B1 AlAs
functional: GFN1-xTB (tight binding)
shear modulus (Hill average): 34.93 GPa
Young's modulus (Hill average): 92.84 GPa
energy relative to the wurtzite structure: -87.84 meV/atom
Poisson's ratio (Hill average): 0.329
longitudinal speed of sound in a polycrystal: 5.179 km/s
transverse speed of sound in a polycrystal: 2.615 km/s
measured: AlAs (F-43m): shear modulus 44 GPa, Young's modulus 116 GPa, longitudinal speed of sound 5.7 km/s (approximate, derived from GaAs/AlAs superlattice line frequencies with elastic model, along growth axis, Raman folded acoustic phonons); AlAs (zincblende, F-43m): Poisson's ratio 0.26

CdS (cadmium sulfide) (No. 186), on the lattice of CdSe
functional: PET-OMat-S (machine-learned potential)
shear modulus (Hill average): 17.97 GPa
Young's modulus (Hill average): 44.03 GPa
elastic constant C11: 52.05 GPa
elastic constant C12: 16.80 GPa
elastic constant C13: 11.52 GPa
elastic constant C33: 56.33 GPa
measured: unstrained CdS (P63mc): Young's modulus 45 GPa, C11 90.7 GPa, C13 51 GPa; unstrained CdS (greenockite, P63mc): C12 55.4 GPa (single crystal); unstrained CdS (hexagonal, P63mc): shear modulus 15 GPa (293 K, polycrystal average from single-crystal data), C33 91.83 GPa (single crystal, 298 K)